Simulation summary

InB<sub>3</sub>As<sub>4</sub> [Cm, monoclinic]; r2SCAN+rVV10 (remark: doubtful: it includes the strain energy of another functional's geometry); formation enthalpy 0.11 eV per atom
Ag<sub>3</sub>SbO<sub>4</sub> [P-43n, cubic], uniaxial strain ε = +1% along [110]; DFT (r2SCAN); electronic DOS in a window of about ±0.4 eV centered on the Fermi energy 0.381 states/eV per atom; E(ε) − E(0) 0.092 meV/atom; stress along the uniaxial loading direction (positive for tension) 0.234 GPa
CuGe<sub>2</sub>Bi<sub>3</sub> [Imm2, orthorhombic]; DFT-PBEsol (remark: metallic, and in good metals electrons carry most of the heat; the lattice part leaves out scattering by electrons, so may be too high); wavenumber of the lowest-lying optical phonon at the Brillouin zone centre (negative if imaginary) 33.91 cm⁻¹; direction-averaged lattice contribution to the thermal conductivity at 300 K 4.596 W m⁻¹ K⁻¹; Tr(κ<sub>L</sub>)/3 at 300 K with zero isotopic mass variance 4.626 W m⁻¹ K⁻¹
Sc<sub>3</sub>SiTeSe [Imm2, orthorhombic]; WC (remark: doubtful: it includes the strain energy of another functional's geometry); mixing enthalpy with respect to Immm Sc<sub>3</sub>SiSe<sub>2</sub> and Immm Sc<sub>3</sub>SiTe<sub>2</sub> 21.14 meV/atom
TiWMoSi<sub>6</sub> [Fmm2, orthorhombic]; DFT-PBEsol; V/N 13.5 A^3/atom
Sn4SSeTe2 [R3m]; BLYP; computed E<sub>g</sub>^dir 0.706 eV
In<sub>2</sub>Al<sub>4</sub>N<sub>3</sub>As<sub>3</sub> [P3m1, trigonal]; DFT-PBEsol; formation enthalpy -0.34 eV per atom
CaAgRhH<sub>6</sub> [F-43m, cubic], uniaxial strain ε = -0.75% along [001]; hybrid DFT (HSE06); computed E<sub>g</sub>^dir 4.642 eV
Pb<sub>3</sub>Zn<sub>2</sub>Te<sub>5</sub> [C2/m, monoclinic]; DFT-PBEsol; density 7.995 g/cc; average distance from each atom to its closest neighbor 2.884 angstrom; cell length a 14.32 angstrom; b lattice parameter 4.386 angstrom; c 10.75 angstrom; conventional unit-cell parameter β 121.2 deg
Mn<sub>2</sub>RuC<sub>6</sub>As<sub>6</sub> [P-31m, trigonal]; N12 (remark: without LO-TO splitting); maximum zone-center phonon frequency (no LO-TO splitting) 1058 cm⁻¹
BaGa<sub>2</sub>S<sub>2</sub>Se<sub>2</sub> [Cccm, orthorhombic]; DFT-PBEsol; formation enthalpy -1.16 eV per atom
SnPb<sub>3</sub>STe<sub>2</sub>Se [Pm, monoclinic]; HISS; computed VBM–CBM gap 0.47 eV
FrRbK<sub>2</sub>OI<sub>2</sub> [I4mm, tetragonal]; DFT-PBEsol (remark: doubtful); harmonic average of the effective mass of holes over crystal directions 1.869 m₀
Ca<sub>2</sub>ZnCd<sub>3</sub>Ga<sub>2</sub>Al<sub>2</sub> [C2, monoclinic], shear strain of +2.25% between the [001] and [010] directions; DFT (r2SCAN) (remark: without LO-TO splitting); maximum zone-center phonon frequency (no LO-TO splitting) 264 cm⁻¹
LaMn<sub>2</sub>Ge<sub>2</sub>N [Cmmm, orthorhombic], (001)-plane biaxial strain: +2%, cell clamped out of plane; PBEsol+DMFT; highest long-lived on-site d-electron moment in the paramagnetic (PM) phase 2.650 Bohr magnetons; maximum instantaneous local moment of a d shell 3.023 Bohr magnetons
HfTaF<sub>6</sub> [Fm-3m, cubic]; DFT-PBEsol (remark: doubtful: a missing or small moment may come from starting with too little spin, or none); V/N 17.4 A^3/atom
Cl4InK2Rb [P2/m]; DFT-PBEsol; V/N 31.7 A^3/atom
Sc<sub>3</sub>HfNb<sub>2</sub>P<sub>6</sub> [C2/m, monoclinic]; hybrid DFT (HSE06); formation enthalpy -1.35 eV per atom
BaSrPdO<sub>2</sub>Se [I4/mmm, tetragonal]; hybrid DFT (HSE06); single-crystal elastic constant C33 103.8 GPa; single-crystal elastic constant C44 16.17 GPa; highest phonon frequency at q = 0 for the cell used in the calculation 706.7 cm⁻¹; Poisson's ratio (Voigt–Reuss–Hill average) 0.286; longitudinal sound velocity v<sub>l</sub> (polycrystalline) 4.469 km/s; v<sub>t</sub> (polycrystal) 2.445 km/s
LuGaO3 [Imma], on the lattice of LuAlO3; DFT-PBEsol; computed E<sub>g</sub>^dir 4.420 eV
silver indium telluride [R3m, rhombohedral]; PBEsol+D3(BJ); electronic DOS in a window of about ±0.2 eV centered on the Fermi energy 0.171 states/eV per atom; avg. Fermi velocity v<sub>F</sub> 3.782 10⁵ m/s
InAl<sub>2</sub>NP<sub>2</sub> [Imm2, orthorhombic], 2 GPa; MN15; computed E<sub>g</sub>^dir 3.260 eV
gallium(III) nitride [P4<sub>2</sub>/mnm, tetragonal]; revPBE0; computed E<sub>g</sub>^dir 3.929 eV [observed: GaN (hexagonal, P63mc): band gap = 3.4 eV]
NaHfZrN<sub>3</sub> [C2/m, monoclinic]; DFT (r2SCAN); density 7.261 g/cc; average distance from each atom to its closest neighbor 2.228 angstrom; cell length a 17.58 angstrom; b lattice parameter 3.258 angstrom; c 5.644 angstrom; conventional unit-cell parameter β 108.7 deg
Mg<sub>2</sub>Ir<sub>2</sub>Al [Immm, orthorhombic]; WC; electronic DOS in a window of about ±0.2 eV centered on the Fermi energy 0.406 states/eV per atom
Ir<sub>2</sub>InSn [P4/mmm, tetragonal]; hybrid DFT (HSE06) (remark: without LO-TO splitting); maximum zone-center phonon frequency (no LO-TO splitting) 198 cm⁻¹
Pb<sub>4</sub>CdS<sub>3</sub>Se<sub>2</sub> [I4mm, tetragonal], (110)-plane biaxial strain: +2.25%, cell clamped out of plane; hybrid DFT (HSE06); computed VBM–CBM gap 0.92 eV
BaAu<sub>2</sub>O<sub>2</sub> [I4<sub>1</sub>/amd, tetragonal]; DFT-PBEsol; V/N 18.5 A^3/atom
NiAs-type barium monoxide [P6<sub>3</sub>/mmc, hexagonal], uniaxial strain ε = -2.4% along [1-100]; B3LYP; wavenumber of the lowest-lying optical phonon at the Brillouin zone centre (negative if imaginary) 74.10 cm⁻¹
MgCdSSe [Pmm2, orthorhombic]; DFT (r2SCAN); longest center-to-vertex distance in the Mg coordination polyhedron 2.559 angstrom
FePt3 [P4/mmm]; hybrid DFT (HSE06); V/N 14.6 A^3/atom [observed: FePt3 (Pm-3m): volume = 14.42 Å³/atom (diffraction)]
Fe<sub>4</sub>Co<sub>5</sub> [I4/mmm, tetragonal]; EAM (force field); wavenumber of the lowest-lying optical phonon at the Brillouin zone centre (negative if imaginary) 146.2 cm⁻¹